Simulation summary

1. MoW3S7Te (space group P3m1): r2SCAN+D3(BJ) electron effective mass m* 0.42 m_e
2. In8Bi2AsP3 (space group Pm): PBEsol elastic Debye temperature θ_D 189.9 K
3. Co4Pd3Pt2 (space group C2/m), on the lattice of Co4Pd3Ni2: HSE06 net magnetic moment μ 1.1 μ_B/atom
4. Al4B3N3As4 (space group R3m): r2SCAN ρ_calc 4.250 g/cm3, average nearest-neighbour interatomic distance 1.955 Å, cell length a 2.845 Å, c-axis lattice parameter 80.60 Å, N-site bond length averaged over the 4 nearest neighbours 1.782 Å
5. Sc2CI2 (space group P-3m1): r2SCAN+D3(BJ) incompressibility 44 GPa
6. dimanganese boride (Mn2B) (space group Fddd), +1.2% [001]/[100] shear strain: r2SCAN-L computed VBM–CBM gap 0.0 eV; vs lab value: unstrained Mn2B (phase not stated): band gap = 0 eV (a metal, no gap)
7. Nb2V3N5 (space group P-6m2): PET-OMat-S (machine-learned potential) softest optical mode frequency at q = 0 (negative if unstable) 113.5 1/cm
8. HfTiZr2O2 (space group P1), at 6 GPa: HSE03 volume per atom 14 Å³ per atom
9. CdZnSSe (space group P63mc): PBEsol volume per atom 23 Å³ per atom
10. Co3GaGe2 (space group P6/mmm): PBEsol softest optical mode frequency at q = 0 (negative if unstable) 125.7 1/cm
11. Li3NpS4 (space group C2/c): PBEsol+SOC largest atomic spin magnetic moment 1.972 μB, maximum absolute m_orb over all atomic sites 1.746 μB, energy relative to the ordered Fmmm structure -2.861 meV per atom
12. Pb2AlGaSn2H2 (space group P3m1): r2SCAN ρ_calc 7.241 g/cm3, average nearest-neighbour interatomic distance 2.167 Å, cell length a 4.450 Å, c-axis lattice parameter 20.07 Å, Pb-site bond length averaged over the 3 nearest neighbours 2.607 Å
13. SnPtS4 (space group I41md), same cell size and shape as TiPtS4: r2SCAN-L N(E) within ~0.4 eV of E_F 0.440 states/eV per atom
14. Ag2SiSe3 (space group Cmc21): HSE06 electron effective mass m* 0.16 m_e
15. MnCoPd2Ni2 (space group P2/m), -0.75% [010] uniaxial strain: PET-OMat-S (machine-learned potential) strain energy E_s 0.398 meV per atom, applied uniaxial stress (σ > 0 for tension) -1.338 GPa
16. Mg6Si2NF (space group Fm-3m), -0.8% biaxial strain in the (111) plane: PBEsol volume per atom 15 Å³ per atom
17. TiPd (space group P4/nmm), same cell size and shape as TiAg: OFR2 N(E) within ~0.2 eV of E_F 0.947 states/eV per atom, Fermi velocity averaged over the Fermi surface 2.645 10⁵ m/s
18. HfCd (space group P4/nmm): vdW-DF2 N(E) within ~0.2 eV of E_F 0.624 states/eV per atom, Fermi velocity averaged over the Fermi surface 4.307 10⁵ m/s, polycrystalline shear modulus in the Voigt-Reuss-Hill approximation 22.25 GPa, VRH Young's modulus 59.41 GPa, C11 136.2 GPa, C12 17.19 GPa
19. Cu2Co2Al7 (space group C2/m): LDA+SOC N(E) within ~0.4 eV of E_F 0.346 states/eV per atom
20. manganese disulfide (MnS2) (space group P63mc), -3.6% biaxial strain in (0001), no Poisson relaxation: optPBE-vdW net magnetic moment μ 0.9 μ_B/atom
21. copper cadmium germanium selenide (Cu2CdGeSe4) (space group P1): r2SCAN energy relative to the ordered I-42m structure 14.90 meV per atom
22. ThSi2-type yttrium disilicide (space group I41/amd): LDA N(E) within ~0.4 eV of E_F 0.427 states/eV per atom
23. tin dioxide (SnO2) (space group Fd-3m): LAK computed VBM–CBM gap 2.7 eV; vs lab value: SnO2 (P42/mnm): band gap = 3.5 eV (n-type electrode)
24. SnGe3O8 (space group C2/m): r2SCAN hole effective mass m_h* harmonically averaged over directions 1.354 m_e
25. 87R-SiC (space group R3m), +2.4% biaxial strain in the (0001) plane: PBEsol volume per atom 11 Å³ per atom; vs lab value: unstrained SiC (R3m): volume = 10.36 Å³/atom (diffraction)
26. LaGaH4F2 (space group I4/mmm): r2SCAN electron effective mass m* 0.91 m_e
27. CuBC4N4 (space group P-43m), -2% biaxial strain in the (110) plane: PET-OMat-S (machine-learned potential) strain energy E_s 1.658 meV per atom, average in-plane stress (σ_xx + σ_yy)/2 (tensile > 0) -0.862 GPa
28. PbHgSe2 (space group R-3m): PET-OMAD-S (machine-learned potential) volume per atom 25 Å³ per atom
29. ZrPdHg2 (space group P4/mmm): HSE06 N(E) within ~0.2 eV of E_F 0.593 states/eV per atom
30. IrGe4 (space group P3121), +1% uniaxial strain along [11-20]: SevenNet-l3i5 (machine-learned potential) volume per atom 18 Å³ per atom
31. Ag5Cu3 (space group I4mm): HSE06 incompressibility 99 GPa
32. YAlCl6 (space group C2): vdW-DF-C09 (remark: doubtful: it includes the strain energy of another functional's geometry) E_form -2.3 eV per atom